[GGA-PBEsol] B2 CoFe: compression modulus = 218 GPa [lab value: bulk modulus 188 GPa (300 K)]
[GGA-PBE] Cs₃RbPt₂Cl₁₂ [P4̄m2, no. 115], [001]–[100] shear strain: +6.75%: energy relative to the unstrained structure = 2.488 meV per atom, shear component of the stress tensor = 0.365 GPa
[GGA-PBEsol] LaMnAsO [P4/nmm, no. 129], P = 4 GPa: average volume per atom = 17.1 Å^3/atom
[DFT-LDA] alpha-cristobalite GeO₂, biaxial ε∥ = -2.4%, (001) plane: energy relative to the unstrained structure = 1.382 meV per atom, direction-averaged in-plane stress σip (positive for tension) = -0.629 GPa
[HSE] InGaO3 [R3c]: calculated minimum direct band gap = 3.136 eV [lab value: InGaO3 (β-Ga2O3 type, C2/m): band gap 3.3 eV (approximate)]
[r²SCAN] NbWO4 [Pmn21]: unit-cell edge length a = 2.779 Å, b-axis lattice constant = 9.946 Å, unit-cell parameter c = 4.965 Å, ρ = 8.246 g/cm3, average nearest-neighbor distance = 1.985 Å
[r²SCAN] TlInP₂ [R3m, no. 160], biaxial ε∥ = +2%, (112̄0) plane: energy relative to the unstrained structure = 7.790 meV per atom, direction-averaged in-plane stress σip (positive for tension) = 2.311 GPa
[MACE-MPA-0 (machine-learned potential)] CuPt-ordered InGaAs₂ [R3m, no. 160], biaxial ε∥ = +1%, (0001) plane: lowest ω_opt(Γ) (< 0 if imaginary) = 50.14 cm^-1
[RPBE] Mn₃ZnC [Pm3̄m, no. 221], non-spin-polarized (remark: doubtful: it includes the strain energy of another functional's geometry): total energy relative to the ferromagnetically initialized calculation = 342.0 meV per Mn atom
[DFT-LDA] Co₃NiSi₈ [C2/m, no. 12], +2% [100] uniaxial strain: density of electronic states g(E) within roughly 0.4 eV on either side of the Fermi level = 0.291 states/eV per atom
[MACE-MPA-0 (machine-learned potential)] PbGeSiO₆ [P2, no. 3]: average volume per atom = 17.8 Å^3/atom
[GFN1-xTB (tight binding)] zinc-blende InN: compression modulus = 77 GPa [lab value: InN (wurtzite, P63mc): bulk modulus 140 GPa (X-ray)]
[r2SCAN+D3(BJ)] PbHgTe₂ [P3m1, no. 156]: average nearest-neighbor distance = 2.893 Å, unit-cell edge length a = 4.582 Å, unit-cell parameter c = 16.86 Å, mean bond length between the Te site and its 3 nearest neighbours = 2.893 Å
[SevenNet-l3i5 (machine-learned potential)] AlBAs₂ [R3m, no. 160], lattice parameters set to AlBP₂ values: Voigt–Reuss–Hill shear modulus = 29.68 GPa, Young's modulus E in the Hill approximation = 82.23 GPa, elastic constant C11 = 156.1 GPa, elastic constant C12 = 77.45 GPa, elastic constant C13 = 106.2 GPa, elastic constant C33 = 212.7 GPa
[GGA-PBE] RuNi [P2/m, no. 10]: average volume per atom = 12.4 Å^3/atom
[AM05] CdSn₃S₄ [R3̄m, no. 166] (remark: doubtful: the gap is so narrow that the bands may be crossed or inverted): calculated Eg = 0.09 eV
[GGA-PBEsol] TaAs [I41md]: elastic constant C44 = 91.61 GPa
[GGA-PBEsol] TaBi₂SbO₁₀ [P4mm, no. 99], lattice parameters set to TaNb₂SbO₁₀ values: density of electronic states g(E) within roughly 0.4 eV on either side of the Fermi level = 0.164 states/eV per atom
[PET-OMAD-S (machine-learned potential)] tridymite-type AlPO₄ [P6₃mc, no. 186], biaxial ε∥ = +1.2%, (0001) plane: average volume per atom = 18.0 Å^3/atom [lab value: unstrained AlPO4 (P3121): volume 12.86 Å³/atom (diffraction)]
[r²SCAN] Mg4SnSiO8 [F-43m], -1.5% biaxial strain in the (001) plane (remark: doubtful): direction-averaged hole mass mh (harmonic mean) = 3.087 m_e
[GGA-PBE] NiSnP₂O₈ [C2/m, no. 12]: enthalpy of formation = -1.81 eV atom⁻¹
[GGA-PBE] MoReS4, sheet, -0.8% biaxial strain in its plane: workfunction = 4.50 eV
[PBE+D3(BJ)] Ta₂WMoSe₈ [P3m1, no. 156], biaxial ε∥ = -1.5%, (0001) plane: average volume per atom = 20.1 Å^3/atom
[GGA-PBEsol] LiAu₆Cd [P4/mmm, no. 123]: unit-cell edge length a = 4.059 Å, unit-cell parameter c = 8.108 Å, ρ = 16.18 g/cm3, average nearest-neighbor distance = 2.829 Å, shortest bond length from Li to its first coordination sphere = 2.816 Å, maximum first-shell Li–neighbour separation r_max = 2.870 Å